Computed values

DFT (PBEsol) predicts that a neutral N_i center in Ag3Al4 (space group I4/mmm, No. 139) (35-atom simulation cell, Ag-rich chemical potentials) (remark: doubtful) has a defect formation enthalpy ΔH_f of -0.13 eV.
DFT (PBE) gives InSb (110) (4.6 Å thin film) (remark: doubtful: it includes the strain energy of another functional's geometry) a surface formation energy of 0.28 J/m2.
PBE+D3(BJ) predicts that a Br_Te center in Bi2TeI (space group R-3m, No. 166) (Br doping level: 12.5%) has a lattice constant a of 4.415 Å, a c-axis length of 51.91 Å, a ⟨d⟩ from the doped site to its 3 NNs of 3.029 Å and a lattice volume change on a per-atom basis of 0.332 %.
optB88-vdW gives GaBP2 (space group P3m1, No. 156) a theoretical energy gap of 0.40 eV.
PBE0@PBE predicts that a sheet of BiSbSeTe2 (space group R3m, No. 160) (1L) has a theoretical energy gap of 1.68 eV.
SevenNet-l3i5 (machine-learned potential) predicts that SbVSe4 (110) (space group Imma, No. 74) (7.7 Å thin film) has a surface formation energy of 0.04 J/m2.
DFT (PBE) predicts that Nb (001) (9.9 Å thin film) has a surface formation energy of 2.33 J/m2. As measured, Nb (Im-3m) has a mean surface energy of 2.1 J/m² (high temperature, near melting point).
DFT-LDA predicts that Ta2O5 (010) (space group Pmmn, No. 59) (13.0 Å thin film) (remark: doubtful: it includes the strain energy of another functional's geometry) has a surface formation energy of 1.02 J/m2.
r²SCAN+D3(BJ) gives Ga2TeSe (space group Cm, No. 8) a theoretical minimum direct energy gap of 1.095 eV. As measured, GaTe0.5Se0.5 (alloy, monoclinic, C2/m) has a band gap of 1.8 eV (nanostructure, photoluminescence).
DFT (PBE) predicts that VWN2 (space group Imm2, No. 44) has a density of states N(E) averaged over approximately E_F ± 0.2 eV of 0.528 states/eV per atom and a mean carrier speed at the Fermi energy of 3.843 10⁵ m/s.
DFT (PBE) predicts that CeZr3O8 (space group Pm-3m) has a mean atomic volume of 11.8 Å^3/atom.
DFT (PBE) predicts that Y3C2I (space group P-3m1, No. 164) has a lattice constant a of 3.734 Å, a c-axis length of 10.44 Å, a density of 5.504 g/cc, a mean nearest-neighbor separation of 2.613 Å and a shortest interatomic distance d_min of 2.419 Å.
rev-vdW-DF2 gives a Ga_Sn center (site 2 of 2) in SnSi2Ge3 (space group P1, No. 1) (1-in-4 replacement) (remark: doubtful: it includes the strain energy of another functional's geometry) a substitutional energy of -0.31 eV.
DFT (PBE) predicts that the (111) surface of cubic diamond (C) (H-terminated 4.1 Å slab) has a nucleus-to-nucleus film thickness excluding hydrogen atoms of 2.535 Å and a minimum interatomic distance excluding H atoms of 1.538 Å.
PET-OMat-S (machine-learned potential) gives a neutral Ga_i center in In2GaAlAs4 (space group P-42m, No. 111) (32-atom cell, chemical potentials of the pure elements) a defect formation enthalpy ΔH_f of 1.88 eV.
DFT (PBE) predicts that a neutral V_W center in W (32-atom cell, chemical potentials of the pure elements) has a defect formation enthalpy ΔH_f of 3.34 eV. In experiments on W (bcc, Im-3m), the vacancy formation energy is 3.6 eV (quenching).